| compound | space group | system | functional | calculated E_gap [eV] | measured |
|---|---|---|---|---|---|
| InGa7Te2Se6 | P3m1 | +2.4% biaxial strain in the (0001) plane | r2SCAN+D3(BJ) | 0.37 | - |
| HfZrTi6N8 | Fmmm | - | LDA | 0.00 | - |
| CuBS2 | I-42d | - | Hartree-Fock | 9.39 | band gap 3.61 eV (powder, UV-Vis diffuse reflectance) |
| Mg6Zn4CdSi | Cmmm | - | vdW-DF-cx | 0.00 | - |
| Nb6Ga2C | I4/mmm | - | PBEsol | 0.00 | - |
| C10H22Cl4Se2Sn | C2/c | at 2 GPa | r2SCANh | 3.96 | - |
| Sc3Ga2N5 | I-4m2 | -3.6% biaxial strain in the (001) plane | DD-r2SCANH | 3.12 | - |
| PdN2F14 | I4/m | +4.5% biaxial strain in the (001) plane, other dimensions held | DD-RSH-CAM | 9.82 | - |
| CsAg2P | I41/amd | - | ωB97X | 5.33 | - |
| Rb2CuAuC4 | P4/mmm | - | HSE06 | 2.95 | - |
| Ba2TiRuO6 | P4/mmm | - | HSE06 | 0.00 | - |
| Ca2SnPbAsP | P4mm | +1% biaxial strain in the (001) plane | HSE06 | 0.00 | - |
| PbHg2Se2Te | P3m1 | - | HSE06 | 0.00 | - |
| Ru3PtNiAl5 | P4mm | +4.5% shear strain between [001] and [100] | HSEsol+SOC | 0.00 | - |
| antiperovskite Ba3SnO | Pm-3m | at 4 GPa | r2SCAN | 0.00 | - |
| LaScNb2Si2 | Ima2 | - | HSEsol | 0.00 | - |